DFT results

When LaCd4 [#69] is calculated with DFT (PBEsol), the density of states within about 0.4 eV of the Fermi level is 0.672 states/eV per atom. We ran DFT (r2SCAN) on In2AlGaP3As [#38] and found that its volume is 23.5 Å³/atom. We ran DFT (LDA) on the (001) face of technetium (Tc) [#225] (slab thickness = 7.7 Å) (remark: doubtful: it includes the strain energy of another functional's geometry) and found that its surface energy is 3.53 J/m2. We ran AM05 on a neutral vacancy on the Sn sublattice in kesterite copper zinc tin sulfide (supercell of 32 atoms) and found that its theoretical widest gap near the Fermi level is 0.297 eV and its theoretical gap between filled and empty levels is 0.000 eV. When a (001) surface slab of PdAu2 (with a thickness of about 12 Å) is calculated with DFT (PBE), the lattice constant a is 2.935 Å, the mean distance to the nearest neighbour is 2.827 Å and the height between the outermost atoms is 9.750 Å. When the (0001) face of germanium (Ge) [#194] (slab thickness = 7.4 Å) is calculated with r²SCAN+SOC (remark: doubtful: it includes the strain energy of another functional's geometry), the surface energy is 0.34 J/m2. When Ge (Fd-3m) is measured, the surface energy is 1.06 J/m² ({111} implied). We ran DFT (PBE) on a neutral vacancy on the Si sublattice in tantalum disilicide (TaSi2) [#153] (27-atom host supercell, Si-rich regime) and found that its formation energy is 2.13 eV. We ran DFT (LDA) on Zn5Se4Te [#160] and found that its lattice constant a is 4.007 Å and its lattice constant c is 49.06 Å. When a 2D form of Bi2TaNbSe8 is calculated with WC (remark: doubtful: the cell and its end members may not have kept one structure), the energy of mixing from BiTaSe4 and BiNbSe4 as such sheets is -0.393 meV/atom. We ran rev-vdW-DF2 on GeSb2Te4 [R3m] and found that its volume is 31.2 Å³/atom. When the (11-20) face of sudburyite (palladium antimonide) [#194] (slab thickness = 8.1 Å) is calculated with DFT (PBE) (remark: doubtful: it includes the strain energy of another functional's geometry), the surface energy is 0.70 J/m2. We ran r²SCAN+D3(BJ) on a neutral vacancy on the O sublattice in delafossite silver indium oxide [#166] (28-atom simulation cell, with respect to the elemental phases) (remark: doubtful: it includes the strain energy of another functional's geometry) and found that its formation energy is 3.75 eV. We ran DFT (r2SCAN) on TiTaSi4(110) surface [#22] (slab thickness = 8.3 Å) and found that its mean distance to the nearest neighbour is 2.509 Å, its distance between the film's outermost nuclei is 7.239 Å and its shortest distance between two atoms is 2.465 Å. When the (110) surface of CsKO [F-43m] (4.7 Å film) is calculated with HSE06@PBE, the theoretical band gap is 2.28 eV. We ran SevenNet-0 (machine-learned potential) on a neutral Se vacancy in CrSe2 [P63/mmc] (under +1% of biaxial strain in the (0001) plane, 24-atom cell, Se-rich) (remark: doubtful: it includes the strain energy of another functional's geometry) and found that its formation energy is 0.98 eV. We ran PET-OMat-S (machine-learned potential) on the (110) surface of MgV2O6 [C2/m] (9.8 Å film) and found that its surface energy is 0.51 J/m2. We ran PET-OMat-S (machine-learned potential) on CsRbH2 [#123] and found that its volume is 30.8 Å³/atom. When TiSnS2Se2 [#6] is calculated with MACE-MPA-0 (machine-learned potential) (remark: doubtful: it includes the strain energy of another functional's geometry), the formation energy is -0.73 eV/atom. When Pt3NiAl6(11-20) surface [#156] (slab thickness = 8.3 Å) is calculated with DFT (r2SCAN), the work function is 4.82 eV. When the (110) surface of TiMoNi4 [C2/m] (5.0 Å film) is calculated with DFT (PBEsol), the mean distance to the nearest neighbour is 2.402 Å, the distance between the film's outermost nuclei is 3.905 Å and the shortest distance between two atoms is 2.387 Å. We ran hybrid DFT (HSE06) on α-tin(II) sulfide and found that its theoretical band gap is 1.38 eV. As measured, SnS (Pnma) has a band gap of 1.05 eV (alpha-SnS, orthorhombic Pnma). When alpha-cristobalite-like carbon dioxide(100) surface (slab thickness = 8.2 Å) is calculated with LAK (remark: doubtful: it includes the strain energy of another functional's geometry), the surface energy is -0.36 J/m2. We ran PET-OMat-S+D3(BJ) (machine-learned potential) on a sheet of BiSbTe3 [P21/m] (1 layer) and found that its formation energy is -0.10 eV/atom. When a neutral vacancy on the Bi sublattice in a sheet of bismuth(III) telluride (Bi2Te3) (35-atom host supercell, Bi-rich regime) is calculated with DFT (PBE) (remark: doubtful: it includes the strain energy of another functional's geometry), the formation energy is 2.75 eV. We ran DFT (PBEsol) on a 2D form of stannous oxide (SnO) and found that its lattice constant a is 3.780 Å and its height between the outermost atoms is 2.351 Å. When CoNi3Ge2Si2 [#6] is calculated with DFT (LDA) (remark: doubtful: it includes the strain energy of another functional's geometry), the formation energy is -0.46 eV/atom. We ran DFT (PBE) on Ta3Nb3S4O4 [Pm] and found that its density is 7.125 g/cm³, its mean distance to the nearest neighbour is 2.245 Å, its lattice constant a is 8.925 Å, its lattice constant b is 3.158 Å, its lattice constant c is 9.106 Å and its β of the conventional cell is 113.0 °. When InGaO3 [#148] is calculated with DFT (LDA), the volume is 11.0 Å³/atom. In the lab, InGaO3 (P63/mmc) shows a volume of 11.42 Å³/atom (diffraction). When cubic SrNbO3 is calculated with DFT (PBE), the density of states within about 0.4 eV of the Fermi level is 0.239 states/eV per atom. We ran DFT (PBE) on ScCu3(100) surface [#139] (slab thickness = 5.9 Å) and found that its surface energy is 1.32 J/m2. When the (010) face of disilver trioxide (Ag2O3) [#43] (slab thickness = 9.6 Å) is calculated with DFT (PBEsol), the ionization potential is 6.59 eV. When Cs4SnGeI7Cl5 [#1] is calculated with r²SCAN+D3(BJ)-ATM, the energy of mixing from Cs4SnGeCl12 and Cs4SnGeI12 in the R-3m structure is 26.00 meV/atom.